First-principles data

Crystal & Symmetry & Functional & Result & lab value \\
\hline
Ga$_{5}$Ti$_{2}$ & P4/mbm & r²SCAN & rigidity modulus 72 GPa; modulus of elasticity in tension 176 GPa & - \\
InYBa$_{2}$Te$_{5}$ & Cmc2$_{1}$ & HSE & computed energy band gap 1.40 eV & band gap 1.36 eV (powder, diffuse reflectance) \\